Simulation summary

Q: What does r²SCAN+SOC give for Al2Pt2Ba (P4/nmm)?
A: The mean atomic volume is 20.9 Å3/atom.

Task: estimate the DFT-r2SCAN result for W5MoAlNi (Pmm2).
Answer: mean atomic volume 14.9 Å3/atom

Q: What does DFT-r2SCAN give for KIBr (C2/m)?
A: The mean atomic volume is 44.4 Å3/atom.

Q: What does PET-OMAD-S (machine-learned potential) give for AgCuBeCl4 (I-4)?
A: The mean atomic volume is 22.0 Å3/atom.

Task: estimate the DFT-PBEsol result for SnFe13Ge2 (P4/mmm).
Answer: mean atomic volume 11.6 Å3/atom

Q: What does DFT-PBEsol give for molybdenum(IV) selenide (Pa-3)?
A: The mean atomic volume is 19.7 Å3/atom.

Q: What does DFT-PBEsol give for InCdSbSe (R3m)?
A: The mean atomic volume is 31.5 Å3/atom.

Q: What does DFT-PBEsol give for PtGe2 (Fm-3m)?
A: The mean atomic volume is 18.0 Å3/atom.
When PtGe2 (Pnnm) is measured, the volume is 17.39 Å³/atom (diffraction).